With r2SCAN, we obtain for LiAl(PO4)(OH) in #2 a cell volume per atom of 9 Å3/atom. Experimentally, LiAl(PO4)(OH) (P-1) has a volume of 8.90 Å³/atom (diffraction). With PBE+D3, we obtain for La2O2Te in #139 a cell volume per atom of 22 Å3/atom. Experimentally, it has a volume of 22.13 Å³/atom (diffraction). Calculations on Heusler Pd2TiSn with HSEsol yield a cell volume per atom of 16 Å3/atom. With vdW-DF3-opt2, we obtain for B2 PdAl in Pm-3m a cell volume per atom of 14 Å3/atom. With SCAN, we obtain for rock-salt NaBr in #225 a cell volume per atom of 26 Å3/atom. Experiment gives it a volume of 26.64 Å³/atom (diffraction). Calculations on InF3 in #167 with vdW-DF3-opt2 yield a cell volume per atom of 14 Å3/atom. Measurements on it find a volume of 15.19 Å³/atom (diffraction). With revTPSS, we obtain for YNiSi3 in #65 a cell volume per atom of 16 Å3/atom. Measurements on YNiSi3 (Amm2) find a volume of 16.59 Å³/atom (diffraction). With vdW-DF2, we obtain for olivine-type Cd2GeO4 a cell volume per atom of 15 Å3/atom. In experiments on it, the volume is 13.54 Å³/atom (diffraction). With r2SCAN, we obtain for LaB6 in #221 a cell volume per atom of 10 Å3/atom. As measured, it has a volume of 10.26 Å³/atom (diffraction). Calculations on ferroelectric LiTaO3 in R3c with r²SCAN+D4 yield a cell volume per atom of 10 Å3/atom. Measurements on it find a volume of 10.56 Å³/atom (diffraction). With PBE, we obtain for AgAsSe2 in #166 a cell volume per atom of 22 Å3/atom. In experiments on it, the volume is 22.54 Å³/atom (diffraction). Calculations on Li2MoO3(TeO3) in P21/c with HSE06+D3 yield a cell volume per atom of 12 Å3/atom. Measurements on Li2MoO3(TeO3) (P21/c) find a volume of 12.17 Å³/atom (293 K, diffraction). With HSE06, we obtain for RbPb2Br5 in I4/mcm a cell volume per atom of 35 Å3/atom. As measured, it has a volume of 32.05 Å³/atom (diffraction). Calculations on MnSn2 in I4/mcm with PBEsol yield a cell volume per atom of 19 Å3/atom. In the lab, MnSn2 (I4/mcm) shows a volume of 19.94 Å³/atom (157 K, diffraction). Calculations on half-Heusler MnPtSn in #216 with revPBE+D3 yield a cell volume per atom of 19 Å3/atom. Measurements on MnPtSn (F-43m) find a volume of 20.48 Å³/atom (diffraction). Calculations on delafossite AgInO2 with HSE06 yield a cell volume per atom of 15 Å3/atom. Experimentally, it has a volume of 14.63 Å³/atom (diffraction). With LAK, we obtain for Co2SiO4 in #62 a cell volume per atom of 11 Å3/atom. When it is measured, the volume is 10.57 Å³/atom (diffraction). Calculations on rhombohedral TiF3 with PBE0 yield a cell volume per atom of 15 Å3/atom. Measurements on it find a volume of 14.53 Å³/atom (diffraction). Calculations on MgCu2-type YFe2 with PBE+D3 yield a cell volume per atom of 15 Å3/atom. With HSE06+D3, we obtain for tetragonal Mo2N a cell volume per atom of 11 Å3/atom. In the lab, Mo2N (I41/amd) shows a volume of 11.76 Å³/atom (diffraction). Calculations on AlI3 in #14 with rev-vdW-DF2 yield a cell volume per atom of 41 Å3/atom. When it is measured, the volume is 41.17 Å³/atom (diffraction). Calculations on C15 GdPt2 with rVV10 yield a cell volume per atom of 20 Å3/atom. In the lab, it shows a volume of 18.54 Å³/atom (diffraction). Calculations on Ce3Pd3Bi4 in #220 with vdW-DF-cx yield a cell volume per atom of 24 Å3/atom. With B3LYP, we obtain for 2H-WSe2 in P63/mmc (remark: it relaxed far from the starting structure) a cell volume per atom of 37 Å3/atom. Experimentally, WSe2 (P63/mmc) has a volume of 20.15 Å³/atom (diffraction). Calculations on RbPb2Cl5 in #14 with PBEsol yield a cell volume per atom of 28 Å3/atom. Calculations on Pd2In3 in #164 with HSE06+D3 yield a cell volume per atom of 19 Å3/atom. Calculations on MnB4 in P21/c with revPBE yield a cell volume per atom of 7 Å3/atom. Measurements on MnB4 (C2/m) find a volume of 7.33 Å³/atom (diffraction). With r2SCAN, we obtain for K2AgIn3Se6 in #15 a cell volume per atom of 31 Å3/atom. Experiment gives K2AgIn3Se6 (C2/c) a volume of 29.69 Å³/atom (293 K, diffraction). With PBEsol, we obtain for α-GaF3 a cell volume per atom of 12 Å3/atom. As measured, it has a volume of 11.77 Å³/atom (293 K, diffraction). Calculations on chalcopyrite CuInSe2 in #122 with r2SCAN yield a cell volume per atom of 25 Å3/atom. When it is measured, the volume is 24.29 Å³/atom (diffraction). With BEEF-vdW, we obtain for calcite-type VBO3 in #167 a cell volume per atom of 9 Å3/atom. In the lab, it shows a volume of 8.64 Å³/atom (diffraction). Calculations on green phase BaEr2CuO5 with LDA yield a cell volume per atom of 13 Å3/atom. In experiments on BaEr2CuO5 (Pnma), the volume is 13.53 Å³/atom (diffraction).